W₃MoSe₆Te₂ in No. 25, uniaxial strain ∥ [001]: +2% | PET-OMat-S+D3(BJ) (machine-learned potential) | volume: 21.4 A^3/atom
hexagonal diamond Si in P63/mmc | GGA-PBE | volume: 20.4 A^3/atom [experiment: Si (Fd-3m): volume = 20.02 Å³/atom (298 K, diffraction)]
CsRbFCl in P4mm | PBE+D3(BJ) | CBM effective mass: 0.47 m₀
FeS in R-3m | LDA | volume: 12.8 A^3/atom [experiment: FeS (P-62c): volume = 15.10 Å³/atom (diffraction)]
HfZr₂TiO₈ in No. 115 | GGA-PBE | calculated E_g^dir: 2.405 eV
wurtzite aluminum nitride in No. 186, uniaxial strain ∥ [0001]: -1.6% | GGA-PBE | calculated E_g^dir: 3.979 eV [experiment: unstrained AlN (2H, P63mc): band gap = 6.2 eV (300 K)]
orthorhombic tridymite (SiO2) in C2221, -1% biaxial strain in the (001) plane | GGA-PBE | lowest q = 0 optical phonon frequency ν_opt (minus sign if imaginary): 37.28 cm-1
Li₂SnN₂ in No. 164, [0001]–[1-100] shear strain: +3.38% | r²SCAN+rVV10 (remark: without LO-TO splitting) | highest-frequency Γ mode without LO–TO splitting: 601 cm-1
SnSi2Ge3 in Cc | LAK | volume: 24.6 A^3/atom
SrCd2As2 in P-3m1 | SevenNet-0 (machine-learned potential) | formation energy from the elements: -0.64 eV per atom
BaPbZr2O6 in I4mm, +0.8% biaxial strain in the (001) plane | GGA-PBEsol | calculated E_g^dir: 3.273 eV
Pt₂SeTe, two-dimensional crystal | LDA (remark: doubtful) | WF: 4.65 eV
PbCdS2 in P3m1 | GGA-PBEsol (remark: doubtful) | orientationally averaged effective hole mass (harmonic average): 0.730 m₀
cesium hexafluorotitanate in No. 164, uniaxial strain ∥ [1-100]: +2.4% | GGA-PBEsol | calculated E_g^dir: 5.024 eV
Fe₇CoNi₆ in No. 123, uniaxial strain ∥ [001]: -2.4% | MACE-MPA-0 (machine-learned potential) | volume: 11.4 A^3/atom
CuGeSb2S5 in P3m1 | rev-vdW-DF2 | volume: 20.7 A^3/atom
HfCoRuSi2 in Cmme | r²SCAN | formation energy from the elements: -0.71 eV per atom
InGaAlAs₃ in No. 8, +1% [001] uniaxial strain, lateral dimensions fixed | GGA-PBEsol | mean nearest-neighbour distance: 2.488 angstrom | distance from arsenic to the closest atom in its first coordination shell: 2.457 angstrom | longest As bond length in the first coordination shell: 2.645 angstrom
In2Al3Sb5 in R3m | RPBE | formation energy from the elements: -0.16 eV per atom
Sc₄AlN₅ in No. 166, +3% equibiaxial strain in (0001) | GGA-PBE | lattice strain perpendicular to the (0001) planes: -1.182 %
LiVS2 in C2/m | MS2 | calculated energy band gap: 0.00 eV
TeMoO₆ in No. 87 | TPSS (remark: doubtful) | orientationally averaged effective hole mass (harmonic average): 1.709 m₀
AlP in Pa-3 | GFN1-xTB (tight binding) | volume: 19.9 A^3/atom
RuAg in No. 65 | AM05 | average DOS within approximately ±0.2 eV of the Fermi level: 1.460 states/eV per atom | average Fermi velocity: 3.443 10⁵ m/s | max. atomic spin moment m_s: 0.000 μ_B